Calculated properties

triclinic distrontium divanadate by PBE0 => calculated electronic band gap 5.87 eV; vs observed: band gap 2.97 eV (powder, UV-visible absorption edge)
AlN: AlN with 2 C and 1 H added, structure 24d66e by our DFT code (PBEsol) => energy relative to the starting structure -4.73 eV
KCu2NbS4 in Ama2 by DFT (r2SCAN) => formation energy per atom -1.00 eV per atom
rhombohedral Si2O(PO4)2 in R-3m by DD-r2SCANH => DD-r²SCANH direct–fundamental gap difference Eg,dir − Eg 0.38 eV
hexagonal Y3Sc4Ni2 in P-62m by DFT (r2SCAN) => crystal density 4.45 g/cc, cohesive energy Ec 4.26 eV per atom, density of states at the Fermi level 0.619 per eV per atom
hexagonal W2CO2 in P-6m2 by DFT (r2SCAN) => calculated electronic band gap 0.00 eV
(10-10) hexagonal KSnP surface in P6_3mc by r2SCAN+rVV10 => surface formation energy 0.61 J/m2
trigonal Rb2CaHf11N16 in P-3m1 by DFT (r2SCAN) => mean surface energy of the equilibrium morphology 0.64 J/m2, fractional area of the dominant set of symmetry-equivalent faces on the Wulff polyhedron 70 %, flatness of the minimum-surface-energy crystal shape 4.9, equilibrium crystal shape (ECS) elongation 1, Wulff crystal sphericity 0.59, formation energy ΔEf for a 5 nm crystallite -1.600 eV per atom
1.05-µm-thick GeSi layer doped at 1 × 10¹⁵ cm⁻³ by VASP (mBJ) => breakdown voltage VB 31.4 V, electron drift velocity at the onset of breakdown 0.781 10⁷ cm/s, electric field F at αh = 10⁴ cm⁻¹ 0.316 MV/cm
half-Heusler MnNiSb in F-43m by DFT (r2SCAN) => highest magnetic moment on any atom 3.88 μB, spontaneous magnetization 0.93 T, magnitude of the spin polarisation P at the Fermi energy 56 %, energy advantage of parallel spin alignment over the best alternative arrangement 162 meV per magnetic atom; vs observed: ordered moment 3.85 μB (half-Heusler, for Mn, spin moment only, XMCD sum rules), saturation magnetisation 0.892 T (Heusler)
solute Sb in host Cu (T = 395 °C, −1.3 GPa applied) by VASP (PBE) (remark: positive pressure is hydrostatic tension) => Ω_rel of the solute 12.3 Å^3, attempt frequency 3.14 THz, diffusion activation energy Q_solute 1.47 eV, log10 impurity diffusivity [cm^2/s] -13.13
tetragonal Cs2HgF4 in I4/mmm, O_F center by the study of a defect (r2SCAN, against HSE06's band edges) => classical energy barrier to non-radiative capture at the defect 0.14 eV, photon energy at the emission maximum 0.80 eV
tetragonal LuOs2As2 in I4/mmm by r2SCAN+rVV10 => magnetization M 0.00 Bohr magnetons per atom
cubic DyHfGa6 in Fm-3m by DFT (r2SCAN) => crystal density 8.87 g/cc, energy relative to the most stable decomposition products 37 meV atom⁻¹, density of states at the Fermi level 0.20 per eV per atom
SiC: 4H-SiC with 1 N added, and 1 C and 1 Si removed, in charge state −1, structure 3ad39d by our DFT code (PBEsol) => energy relative to the starting structure -1.77 eV
monoclinic RbI2 in P2_1/c by r2SCAN+rVV10 => formation energy per atom -1.14 eV per atom
orthorhombic Zn2ScO2N in Cmcm by HSE06+D3 => magnetization M 0.00 Bohr magnetons per atom
(001) orthorhombic La2PdAu surface in Pmma by RPBE => ΔE‡(N2* dissociation, RPBE) 0.85 eV, RPBE energy barrier for dissociative chemisorption of N2(g) 0.60 eV, RPBE dissociative adsorption energy of N2 (adjacent fragments) -0.85 eV, N2 dissociation TS energy (RPBE) 0.60 eV, non-dissociative N2 adsorption energy with the RPBE functional -0.24 eV
trigonal sodium hexachlorotitanate(IV) in P-31m, (0001) slab by r2SCAN+rVV10 => ionization potential (IP) 8.28 eV
(0001) trigonal LiBiO2 surface in P-3m1 by band alignment in G0W0 (on r2SCAN's bands) => ionization energy (G0W0) 7.08 eV, G0W0 electron affinity of the most stable surface 4.66 eV
TbTh2Al6 in Cmmm by DFT (r2SCAN) => formation energy per atom -0.49 eV per atom
4H-SiC with aluminum and tin doping concentrations of 10^19.3 and 10^20 cm^-3, respectively, grown at 2175 °C, an anion share of 1 and a hydrogen pressure of 10^−1 bar by VASP (PBEsol with hybrid band edges) (remark: hydrogen from H2 or its compound with the anion, whichever gives it the lower chemical potential) => decimal logarithm of the hole number density per cubic centimetre 16.97, acceptor ionisation energy 0.354 eV, supersaturation Δμ 1.11 eV
tetragonal CsRb2BN2 in P4_2/mnm by r2SCAN+rVV10 => crystal density 4.15 g/cc, energy relative to the most stable decomposition products 28 meV atom⁻¹, cohesive energy Ec 3.59 eV per atom
CsTlF2 in P21/m, (20-1) surface by r2SCAN+rVV10 => surface formation energy 0.24 J/m2
full-Heusler Ru2VGa by r2SCAN+rVV10 => cell volume per atom 13.2 Å³/atom
trigonal RbInW2O8 in P-3m1 by hybrid DFT (HSE06) => calculated electronic band gap 6.32 eV
cubic gold in Fm-3m by DFT (r2SCAN) => calculated electronic band gap 0.00 eV; vs observed: band gap 0 eV (a metal, no gap)
orthorhombic BaZnBr4 in Pnna by r2SCAN+U, scaled to measurement => photoluminescence (PL) emission energy of divalent manganese from r2SCAN with a Hubbard U correction 2.32 eV
GaAlAsP in P3m1, (10-10) surface by HSE06, with the vacuum from r2SCAN+rVV10 => IP_HSE06 5.63 eV, EA (HSE06) 3.68 eV
rhombohedral CaMgS2 in R-3m by hybrid DFT (HSE06) => calculated electronic band gap 3.80 eV
0.8-µm-thick In4AsP3 layer doped at 1 × 10¹⁵ cm⁻³ by PBE phonon scattering with HSE06-matched bands in an energy-diffusion equation => electron drift velocity at the onset of breakdown 0.512 10⁷ cm/s
Si: the Si(001) surface with 1 P and 1 H added, structure d8a363 by our DFT code (PBEsol) => energy relative to the starting structure 0.19 eV